r2SCAN+SOC gives Cu3Au-type Mn3Ge a density of states within about 0.2 eV of the Fermi energy of 0.614 states/eV per atom, a largest local magnetic moment (spin contribution) of 3.191 μ_B and a maximum absolute m_orb over all atomic sites of 0.003 μ_B. Experimentally, it has an ordered moment of 0.87 μB (powder, for Mn, saturation magnetisation per Mn).
DFT-PBEsol gives In3AlBi4 (R3m) a density of states within about 0.2 eV of the Fermi energy of 0.077 states/eV per atom.
LAK predicts that TiCu2Ga (F-43m) has a density of states within about 0.2 eV of the Fermi energy of 0.491 states/eV per atom and a mean carrier speed at the Fermi energy of 4.043 10⁵ m/s.
DFT (r2SCAN) gives Cu2Hf (P6/mmm) a density of states within about 0.2 eV of the Fermi energy of 0.447 states/eV per atom, a mean carrier speed at the Fermi energy of 4.753 10⁵ m/s, a direction-averaged Drude plasma frequency of 4.595 eV, an ab-plane unscreened plasma frequency of 4.400 eV, a ħω_p,c of 4.960 eV and a (ρλ)_avg over directions of 13.13 10⁻¹⁶ Ω m².
DFT-PBEsol gives InCuAuHf (F-43m) a density of states within about 0.2 eV of the Fermi energy of 0.331 states/eV per atom, a mean carrier speed at the Fermi energy of 7.147 10⁵ m/s, a VRH shear modulus G of 36.40 GPa, a VRH Young's modulus of 100.7 GPa, an elastic stiffness constant C11 of 163.1 GPa and an elastic stiffness constant C12 of 134.2 GPa.
DFT (r2SCAN) gives Sn2AgMgSr (I-4m2) a density of states within about 0.2 eV of the Fermi energy of 0.214 states/eV per atom.
DFT (r2SCAN) gives ordered Ti0.5Zr0.5Ni (Amm2) (lattice parameters set to ScZrNi2 values) a density of states within about 0.2 eV of the Fermi energy of 0.881 states/eV per atom, a mean carrier speed at the Fermi energy of 2.606 10⁵ m/s, a direction-averaged Drude plasma frequency of 3.550 eV and a (ρλ)_avg over directions of 12.18 10⁻¹⁶ Ω m².
r2SCAN+rVV10 predicts that PtSnMoS6 (Cm) has a density of states within about 0.2 eV of the Fermi energy of 0.296 states/eV per atom.
DFT-PBEsol gives AgZnBi (C2/m) a density of states within about 0.2 eV of the Fermi energy of 0.224 states/eV per atom, a VRH shear modulus G of 19.38 GPa, a VRH Young's modulus of 52.75 GPa, a Poisson's ratio (Voigt–Reuss–Hill average) of 0.361, a polycrystalline longitudinal sound velocity of 3.030 km s⁻¹ and a polycrystalline transverse sound velocity of 1.412 km s⁻¹.
hybrid DFT (HSE06) predicts that Mo3HfCN3 (P4mm) has a density of states within about 0.2 eV of the Fermi energy of 0.490 states/eV per atom.
DFT-PBEsol predicts that RuW4Ta (P-3m1) has a density of states within about 0.2 eV of the Fermi energy of 0.778 states/eV per atom, a VRH shear modulus G of 130.6 GPa, a VRH Young's modulus of 342.7 GPa, an elastic stiffness constant C11 of 469.8 GPa, an elastic stiffness constant C12 of 213.6 GPa and an elastic stiffness constant C13 of 218.1 GPa.
v2-sregTM gives YInO2 (P63/mmc) a density of states within about 0.2 eV of the Fermi energy of 0.204 states/eV per atom.
DFT (r2SCAN) predicts that ordered Ge0.75Sn0.25Te (I-42m) (lattice parameters set to Cd3SnTe4 values) has a density of states within about 0.2 eV of the Fermi energy of 0.223 states/eV per atom.
WC predicts that In3NAs2 (P3m1) (-3% uniaxial strain parallel to [0001]) has a density of states within about 0.2 eV of the Fermi energy of 0.118 states/eV per atom.
MGGAC gives VC (Cmcm) a density of states within about 0.2 eV of the Fermi energy of 0.447 states/eV per atom and a mean carrier speed at the Fermi energy of 5.015 10⁵ m/s.
DFT (LDA) predicts that InSc4N2S (P-6m2) (lattice parameters set to Sc4InC2S values) has a density of states within about 0.2 eV of the Fermi energy of 0.500 states/eV per atom.
LDA (VWN) gives AgAuS2 (C2/m) (+1% uniaxial strain along [100]) a density of states within about 0.2 eV of the Fermi energy of 0.125 states/eV per atom.
DFT-PBEsol gives Ru3W5 (P-4m2) (remark: doubtful) a density of states within about 0.2 eV of the Fermi energy of 0.918 states/eV per atom.
hybrid DFT (HSE06) predicts that Ni4Ir (I4/m) has a density of states within about 0.2 eV of the Fermi energy of 0.374 states/eV per atom, a degree of spin polarisation around EF of -35.97 % and a largest local magnetic moment (spin contribution) of 1.010 μ_B.
hybrid DFT (HSE06) gives Rh2AuGe (P4/mmm) a density of states within about 0.2 eV of the Fermi energy of 0.343 states/eV per atom and a mean carrier speed at the Fermi energy of 3.956 10⁵ m/s.
DFT (r2SCAN) predicts that Hf3S (R-3c) (lattice parameters set to Ti3S values) has a density of states within about 0.2 eV of the Fermi energy of 0.449 states/eV per atom.
HSE12s predicts that Cu2Ca2Ge2C (C2/m) has a density of states within about 0.2 eV of the Fermi energy of 0.387 states/eV per atom.
hybrid DFT (HSE06) predicts that Y2TeSe (R3m) (-0.75% uniaxial strain along [11-20]) has a density of states within about 0.2 eV of the Fermi energy of 0.108 states/eV per atom, a total energy per atom referenced to zero strain of 0.415 meV atom⁻¹ and a uniaxial tensile stress (negative in compression) of -0.681 GPa.
DFT (r2SCAN) gives NiCuSn (I4/mmm) a density of states within about 0.2 eV of the Fermi energy of 0.396 states/eV per atom.
DFT (r2SCAN) predicts that Ta2Si (I4/mcm) (+1.5% biaxial strain in the (001) plane) has a density of states within about 0.2 eV of the Fermi energy of 0.493 states/eV per atom, a total energy per atom referenced to zero strain of 9.286 meV atom⁻¹ and a mean in-plane normal stress in the tension-positive convention of 6.212 GPa.
DFT-PBEsol gives NbTi2Ru3 (P4/mmm) a density of states within about 0.2 eV of the Fermi energy of 0.601 states/eV per atom, a VRH shear modulus G of 97.86 GPa, a VRH Young's modulus of 258.7 GPa, an elastic stiffness constant C11 of 390.4 GPa, an elastic stiffness constant C12 of 148.6 GPa and an elastic stiffness constant C13 of 181.5 GPa.
HISS predicts that ordered Ba0.75Sr0.25 (Cmmm) has a density of states within about 0.2 eV of the Fermi energy of 1.053 states/eV per atom.
r2SCAN+rVV10 predicts that MoHfS3Te (P3m1) (biaxial ε∥ = +1.6%, (0001) plane) has a density of states within about 0.2 eV of the Fermi energy of 0.322 states/eV per atom, a total energy per atom referenced to zero strain of 7.210 meV atom⁻¹ and a mean in-plane normal stress in the tension-positive convention of 3.233 GPa.
DFT-PBEsol gives RhSr2 (Fm-3m) (remark: doubtful: the average over energy may be far from the value at the Fermi level itself, and can even change the other way) a density of states within about 0.2 eV of the Fermi energy of 0.950 states/eV per atom.
r2SCAN+SOC predicts that Ag6In (C2/m) has a density of states within about 0.2 eV of the Fermi energy of 0.267 states/eV per atom.
hybrid DFT (HSE06) gives ordered LaAl1.5Ga0.5 (Pmm2) (remark: doubtful) a density of states within about 0.2 eV of the Fermi energy of 0.477 states/eV per atom.
DFT (r2SCAN) gives Sc4O2SbTe (P-6m2) a density of states within about 0.2 eV of the Fermi energy of 0.390 states/eV per atom.